B4 Ga1 P5 in R3m, -1.5% (0001) biaxial strain | DFT (r2SCAN) | a-axis lattice constant: 3.269 Å | unit cell dimension c: 41.62 Å | calculated density: 3.464 g/cc | average distance from each atom to its closest neighbor: 1.991 Å | shortest P–neighbor distance in the first coordination shell: 1.957 Å | longest P–neighbour distance in the first coordination sphere: 1.994 Å
C10H24N2NiO6 in C2, at 1 GPa | SCAN | maximum local spin moment: 1.679 Bohr magnetons
Al1 In3 N1 P3 in Amm2 | DFT-PBEsol | ΘD (elastic): 318.4 K
CoZn in Pmmn | DFT-PBEsol | lowest Γ-point phonon frequency excluding acoustic modes (imaginary reported as negative): 137.6 1/cm
L12 TiPd₃, uniaxial strain ε = -3.6% along [111] | DFT-PBEsol | average volume per atom: 14.2 Å^3/atom [experiment: unstrained TiPd3 (Pm-3m): volume = 13.94 Å³/atom (diffraction)]
Ca1 O5 Ti2 in P1̄ | SevenNet-0 (machine-learned potential) | lowest Γ-point phonon frequency excluding acoustic modes (imaginary reported as negative): -93.28 1/cm
Cu4Ni2SiGeO10 in Cm | DFT (r2SCAN) | average volume per atom: 11.5 Å^3/atom
Cd2 Sn1 Te5 Zn2 in Cc | DFT-PBEsol (remark: doubtful: the cells may differ in a second way, such as a distortion that only some of them made, so their differences needn't come from the stated change) | total-energy difference E − E(ordered Imm2): -9.303 meV atom⁻¹
Hf1 N5 Ti2 W2 in R3m | hybrid DFT (HSE06) (remark: doubtful: it includes the strain energy of another functional's geometry) | formation energy: -0.97 eV/atom
ZrCo2P2 in I4/mmm | MACE-MPA-0 (machine-learned potential) | K0: 200 GPa
Ca6Cr2O in Fm-3m | DFT (r2SCAN) (remark: not the ground state) | formation energy: -0.46 eV/atom
C2 N3 Si1 Ti4 in R3m | DFT (LDA) | DOS within ~0.2 eV of EF: 0.378 states/eV per atom
Ru6Al4SiGe in C2/m, +1% uniaxial strain along [100], other dimensions held | DFT-PBEsol | DOS within ~0.4 eV of EF: 0.573 states/eV per atom | E_strained − E_unstrained: 1.550 meV atom⁻¹ | uniaxial stress (+ tensile, − compressive): 3.863 GPa
Fe1 Si2 in I4/mmm | DFT-PBEsol | magnetic moment per atom: 0.17 μB per atom
Co1 Fe1 Mn2 in Imm2 | DFT (r2SCAN) (remark: doubtful) | average volume per atom: 13.0 Å^3/atom
As2 Hg1 P2 Zn1 in C2, C2 ordering, 50% unlike pairs | WC (remark: doubtful: it includes the strain energy of another functional's geometry) | energy relative to the C2 ordering with 67% unlike pairs: 5.270 meV atom⁻¹